Computed values

Task: estimate the rSCAN result for Mg₃O₄Zn [Imm2] (+2% uniaxial deformation along [100], cell otherwise fixed).
Answer: calculated bandgap energy 2.9 eV

Q: What does rigid-ion Morse (force field) give for scandium(III) oxide [C2/m] (ε_[001] = -2.4%, uniaxial)?
A: The volume per atom is 12 Å³ per atom.
In experiments on unstrained Sc2O3 (Ia-3), the volume is 11.80 Å³/atom (diffraction).